compound & space group & system & method & result & measured \\
\hline
Ni2Al5 & #194 & iron-on-nickel substitution (9-fold site), 1 out of 8 & r2SCAN & cell parameter a 7.724 Å; c-axis lattice parameter 7.478 Å; average of the 9 shortest interatomic distances from the doping site 2.413 Å; atomic volume change ΔΩ/Ω0 -0.237 % & - \\
zincblende BP & - & gallium-on-boron substitution, 1 out of 27 & PBE & cell parameter a 4.586 Å; average of the 4 shortest interatomic distances from the doping site 2.201 Å; atomic volume change ΔΩ/Ω0 2.474 % & - \\
Hf2TaNbN4 & #156 & - & r2SCAN & cell parameter a 3.046 Å; c-axis lattice parameter 11.00 Å & - \\
PtNiSi2 & #99 & - & PBEsol & cell parameter a 3.266 Å; c-axis lattice parameter 4.847 Å & - \\
HfTiS4 & #10 & - & PBE+D3(BJ) & cell parameter a 5.636 Å; b lattice parameter 3.492 Å; c-axis lattice parameter 6.037 Å; density ρ 4.955 g/cm^3; mean NN distance 2.449 Å; conventional-cell β 90.04 ° & - \\
ScInN2 & #12 & - & r2SCAN & cell parameter a 10.74 Å; b lattice parameter 3.245 Å; c-axis lattice parameter 5.593 Å; density ρ 6.486 g/cm^3; mean NN distance 2.264 Å; conventional-cell β 99.35 ° & - \\
rock-salt PbSe & Fm-3m & - & PBEsol & cell parameter a 6.109 Å & a = 6.124 Å (halite, 298 K) \\
Pb4SnSe3Te2 & #8 & bismuth-on-tellurium substitution (site 2 of 2), 1 out of 6 & PBE & cell parameter a 7.794 Å; b lattice parameter 4.452 Å; c-axis lattice parameter 18.51 Å; average of the 6 shortest interatomic distances from the doping site 3.237 Å; atomic volume change ΔΩ/Ω0 0.330 % & - \\
Be2SiGeAs4 & #82 & - & PBE & cell parameter a 5.414 Å; c-axis lattice parameter 10.86 Å & - \\
MgZnSe2 & #186 & - & PBE & cell parameter a 4.144 Å; c-axis lattice parameter 13.59 Å; density ρ 4.070 g/cm^3; mean NN distance 2.512 Å; minimum nearest-neighbour distance 2.484 Å & - \\
GeSSe & #164 & - & r2SCAN+D3(BJ) & cell parameter a 3.500 Å; c-axis lattice parameter 12.04 Å & - \\
B3As2Sb & #44 & - & LDA & cell parameter a 3.462 Å; b lattice parameter 10.39 Å; c-axis lattice parameter 4.906 Å; density ρ 5.720 g/cm^3; mean NN distance 2.082 Å; minimum nearest-neighbour distance 2.054 Å & - \\
delta-Pd2Al3 & - & gallium-on-aluminum substitution (6-fold site), 1 out of 18 & r2SCAN & cell parameter a 4.205 Å; c-axis lattice parameter 5.192 Å; average of the 6 shortest interatomic distances from the doping site 2.568 Å; atomic volume change ΔΩ/Ω0 0.106 % & - \\
NbSSe & - & sheet & r2SCAN & cell parameter a 3.416 Å; z_max − z_min of the atomic positions 3.203 Å & - \\
Y2O3 & R-3c & - & PBEsol & cell parameter a 5.753 Å; c-axis lattice parameter 14.94 Å; density ρ 5.254 g/cm^3; mean NN distance 2.223 Å; minimum nearest-neighbour distance 2.223 Å & Y2O3 (cubic, Ia-3): density = 5.03 g/cm³ (X-ray density) \\
PtNiTe2 & R3m & - & PBEsol & cell parameter a 3.875 Å; c-axis lattice parameter 19.20 Å & - \\
LiCo2O4 & #74 & - & PBEsol & cell parameter a 5.555 Å; b lattice parameter 5.659 Å; c-axis lattice parameter 7.990 Å & - \\
marcasite LiO2 & - & - & PBE & cell parameter a 4.111 Å; b lattice parameter 4.916 Å; c-axis lattice parameter 2.644 Å; density ρ 2.420 g/cm^3; mean NN distance 1.585 Å; minimum nearest-neighbour distance 1.342 Å & a = 3.992, b = 4.877, c = 2.961 Å (diffraction, on the paper's own axes) \\
Td-WTe2 & - & - & PBE+D3(BJ) & cell parameter a 3.484 Å; b lattice parameter 6.262 Å; c-axis lattice parameter 13.64 Å & a = 3.496, b = 6.282, c = 14.073 Å (orthorhombic Td, earlier experimental lattice parameter, on the paper's own axes) \\
GeC & R3m & - & PBEsol & cell parameter a 3.223 Å; c-axis lattice parameter 39.59 Å & - \\
orthorhombic OsB2 & Pmmn & Fe substituting for Os, 1 in 8 & PBEsol & cell parameter a 2.853 Å; b lattice parameter 4.646 Å; c-axis lattice parameter 4.034 Å; average of the 8 shortest interatomic distances from the doping site 2.131 Å; atomic volume change ΔΩ/Ω0 -2.018 % & - \\
LaAuAl3 & #107 & zinc-on-aluminum substitution (4-fold site), 1 out of 15 & PBEsol & cell parameter a 4.349 Å; c-axis lattice parameter 10.78 Å; average of the 4 shortest interatomic distances from the doping site 2.603 Å; atomic volume change ΔΩ/Ω0 -0.211 % & - \\
GeSiO4 & #31 & nitrogen-on-oxygen substitution (next to 1 Ge and 2 Si), dopant: N, 12.5% & PBEsol & cell parameter a 2.810 Å; b lattice parameter 8.679 Å; c-axis lattice parameter 4.317 Å; average of the 3 shortest interatomic distances from the doping site 1.858 Å; atomic volume change ΔΩ/Ω0 1.630 % & - \\
Ga2AlP2As & #156 & germanium-on-aluminum substitution, 1 out of 4 & r2SCAN & cell parameter a 3.915 Å; c-axis lattice parameter 9.570 Å; average of the 4 shortest interatomic distances from the doping site 2.439 Å; atomic volume change ΔΩ/Ω0 0.262 % & - \\